Computed values

Crystal; experiment; Theory; V/N [Å^3/atom]
L21 ScAg2In; volume = 18.97 Å³/atom (diffraction); DFT (PBE); 19.7